Compound, Symmetry, Case, Method, Remark, Result, lab value
Sr3Sc2Ir2O12, P42/n, -, r²SCAN, -, density 6.17 g/cm³; formation energy ΔE_cp relative to the most competing phases 13 meV per atom; cohesive energy E_c 5.66 eV atom⁻¹, -
La2Sc2Sb3Te, R-3m, -, r²SCAN, -, density 5.96 g/cm³; formation energy ΔE_cp relative to the most competing phases 36 meV per atom; cohesive energy E_c 4.62 eV atom⁻¹; density of states at the Fermi level 0.28 per eV per atom, -
Mg2SiTe4, I-4, (100) surface, r²SCAN, -, surface energy σ 0.38 J/m2, -
BaO6SnWZn, R3m, -, G₀W₀@r2SCAN, -, calculated G0W0 direct quasiparticle gap 4.32 eV, -
Mg2Mo3O8, P63mc, -, r²SCAN, -, shear modulus G 84 GPa; E 217 GPa, -
vacancy-ordered double perovskite Cl6Cs2Ti, -, -, r2SCAN+rVV10, -, volume 29.0 Å3/atom, volume 29.64 Å³/atom (diffraction)
Sb4SeTe2, R-3m, temperature: 300, Boltzmann equation in r2SCAN+rVV10, "without scattering by electrons; metallic, and in good metals electrons carry most of the heat; the lattice part leaves out scattering by electrons, so may be too high", directionally averaged lattice thermal conductivity κ_L at 300 K from the r2SCAN phonon BTE 1.63 W/m-K; minimum principal component of κ_ph(300 K) from the BTE at the r²SCAN level 0.40 W/m-K; lattice thermal conductivity anisotropy κ_max/κ_min at 300 K (dispersion-corrected r2SCAN) 5.5, -
AcBe2LaO5, Cc, (11-1) surface, r²SCAN, -, surface energy σ 1.14 J/m2, -
Sc3C4, Immm, (310) surface, r²SCAN, -, surface energy σ 1.33 J/m2, -
NaPrSe3Sn, Imm2, -, HSE, 4f levels left out, calculated E_g (direct) 1.95 eV; calculated E_g^SOC 1.63 eV, -
Ba2Ca2Ge2N6Sr, C2/c, -, r2SCANh, -, magnetic moment per atom 0.00 Bohr magnetons per atom, -
Cd2PtZr, Fm-3m, -, HSE, -, density 11.43 g/cm³; formation energy ΔE_cp relative to the most competing phases 310 meV per atom, -
BaCuZn2, R-3m, -, GGA-PBEsol, -, calculated electronic band gap 0.00 eV, -
SbTe4Y, P4/nmm, -, optB86b-vdW, -, density 6.74 g/cm³; formation energy ΔE_cp relative to the most competing phases 37 meV per atom; density of states at the Fermi level 0.29 per eV per atom, -
Si15As11, P2/m, -, r²SCAN, -, density 3.05 g/cm³; formation energy ΔE_cp relative to the most competing phases 29 meV per atom; cohesive energy E_c 3.98 eV atom⁻¹, -
Ba4MgSnNb2O12, R-3m, -, r²SCAN, -, shear modulus G 90 GPa; E 223 GPa, -
S, R-3, -, the Bethe-Salpeter equation for an X-ray absorption spectrum (on r2SCAN's bands), -, σ_abs at the first S K-edge XAS peak (BSE) 0.65 Mb, -
O5VY2, Pnma, -, r²SCAN, -, bulk modulus K 142 GPa, -
Y4Sc7ZrO16, Pm, -, r²SCAN, -, density 5.05 g/cm³; formation energy ΔE_cp relative to the most competing phases 94 meV per atom; cohesive energy E_c 7.01 eV atom⁻¹; density of states at the Fermi level 0.13 per eV per atom, -
Ba2Sn, C2/m, (20-1) surface, r²SCAN, -, surface energy σ 0.48 J/m2, -
Cu2O11Ta4, P2/c, -, r2SCAN+U, -, shear modulus G 50 GPa; E 139 GPa, -
B3 AlSb, -, -, phonons at Γ and the response to a field (r2SCAN), -, low-frequency dielectric constant used as input to AMSET 11.5; effective energy of the polar optical phonons 41 meV, -
LiY3C, Pm-3m, -, r²SCAN, -, highest magnetic moment on any atom 0.11 Bohr magnetons; magnetization 0.00 T; magnitude of the spin polarisation P at the Fermi energy 0.00 %, -
Se2TeTh, P21/m, carriers: both, "HSE06 with spin-orbit coupling where it matters, averaged at 300 K, over all directions", -, average hole effective mass (HSE06) 0.89 m_0, -